First-principles data

[PBE] tetragonal GeSiO4 (space group P-421m), (001) facet, 5.6 Å thick film: computed band gap = 2.9 eV
[PBEsol] Pb2SSe (space group P4/nmm), neutral S-on-Se antisite, 32-atom cell: mean outward shift of the defect site's first shell of neighbours = -0.048 Å, largest shift of a host atom = 0.066 Å
[SevenNet-0 (machine-learned potential)] orthorhombic IrTiO4 (space group Pmmm), neutral Ir vacancy (V_{Ir}) (site 2 of 2), pure-element reservoirs, 24-atom supercell: defect formation energy = 3.0 eV
[r²SCAN] orthorhombic Sr2RbKCl6 (space group Cmmm): mean distance from K to its 8 nearest neighbours = 3.604 Å
[r²SCAN] triclinic Ge3Si13 (space group P1): lattice constant a = 3.877 Å, lattice constant b = 6.713 Å, lattice constant c = 12.83 Å
[MACE-MPA-0+D3(BJ) (machine-learned potential)] monoclinic scandium aluminate (space group C2/m): volume = 10 Å³ per atom [measured: ScAlO3 (Pnma): volume 9.30 Å³/atom (diffraction)]
[rVV10] beta-indium monoselenide (space group P63/mmc), two-dimensional (2D) nanosheet, 1 ML: cleavage energy = 0.3 J/m²
[PBEsol] monoclinic Ni2Co3 (space group C2/m), (001) facet, 3.9 Å thick film: surface energy = 3.0 J/m²